Computed values

## La2Lu2N3F3 (Pm), -2% biaxial strain in the (001) plane
DFT (PBEsol) results
cell volume per atom: 15.1 A^3/atom

## InGa2N3 (R3, rhombohedral)
PET-OMAD-S (machine-learned potential) results
cell volume per atom: 12.7 A^3/atom

## rock-salt CsH (Fm-3m, cubic)
DFT (PBEsol) results
cell volume per atom: 30.7 A^3/atom
measured: volume = 32.40 Å³/atom (diffraction)

## ordered Al0.5Ga0.5P (P-4m2, tetragonal), P-4m2-ordered, unlike-pair fraction 22%
DFT (PBE) results
cell volume per atom: 21.1 A^3/atom

## Zr2Fe (I4/mcm, tetragonal), +0.5% uniaxial deformation along [100]
PET-OMat-S (machine-learned potential) results
cell volume per atom: 18.7 A^3/atom
measured: unstrained Zr2Fe (I4/mcm): volume = 19.01 Å³/atom (diffraction)

## CuNiS2 (P-6m2, hexagonal)
DFT (PBE) results
cell volume per atom: 16.4 A^3/atom

## FeCo2Ga (Cmmm, orthorhombic), biaxially strained by +2% in the (001) plane
SevenNet-0 (machine-learned potential) results
cell volume per atom: 11.8 A^3/atom
measured: unstrained FeCo2Ga (Fm-3m): volume = 11.80 Å³/atom (diffraction)

## TiTaNbC3 (P-3m1, trigonal), at 8 GPa
DFT (PBEsol) results
cell volume per atom: 10.4 A^3/atom

## Sr2HfZrN4 (C2/m, monoclinic)
revPBE results
cell volume per atom: 14.9 A^3/atom

## VTi3Si4 (Pm, monoclinic)
PET-MAD-S 1.6 (machine-learned potential) results
cell volume per atom: 14.3 A^3/atom

## RhCo (P3m1, trigonal), P3m1-ordered, unlike-pair fraction 12%
MACE-MPA-0 (machine-learned potential) results
cell volume per atom: 12.8 A^3/atom

## WCrN (P4/nmm, tetragonal)
DFT (PBE) results
cell volume per atom: 10.8 A^3/atom

## YF3 (Pm-3m, cubic)
AM05 results
cell volume per atom: 20.6 A^3/atom
measured: YF3 (Pnma): volume = 11.96 Å³/atom (diffraction)

## FeSb3 skutterudite
MACE-MPA-0 (machine-learned potential) results
cell volume per atom: 23.8 A^3/atom

## K2Li2AsBr (R3m), at 0.5 GPa
DFT (PBEsol) results
cell volume per atom: 31.5 A^3/atom

## ordered AlAs0.5Sb0.5 (R3m, rhombohedral), -4.5% uniaxial deformation along [0001]
MACE-MPA-0 (machine-learned potential) results
cell volume per atom: 25.8 A^3/atom

## ZrOs2 (P63/mmc, hexagonal), at 4.5 GPa
SevenNet-l3i5 (machine-learned potential) results
cell volume per atom: 16.8 A^3/atom
measured: ZrOs2 (P63/mmc) at ambient pressure: volume = 16.57 Å³/atom (diffraction)

## Mg2MnZnO4 (P4mm)
DFT (PBEsol) results
remark: not the ground state
cell volume per atom: 9.8 A^3/atom

## PbSnS2 (R-3m, rhombohedral)
DFT (r2SCAN) results
cell volume per atom: 25.6 A^3/atom

## ordered Zr0.5Ti0.5N (P4/mmm, tetragonal), biaxially strained by -0.8% in the (001) plane
LAK results
cell volume per atom: 11.1 A^3/atom

## LaLuO3 (P3m1)
WC results
cell volume per atom: 14.1 A^3/atom

## CSi3 (P-4m2, tetragonal)
MEAM (force field) results
cell volume per atom: 15.2 A^3/atom

## NaAg3Li4S4 (P-43m), +2% biaxial strain in the (001) plane
CHGNet 0.3.0 (machine-learned potential) results
cell volume per atom: 18.7 A^3/atom

## Ta2NbVO10 (Pm, monoclinic), at 4.5 GPa
DFT (r2SCAN) results
cell volume per atom: 13.1 A^3/atom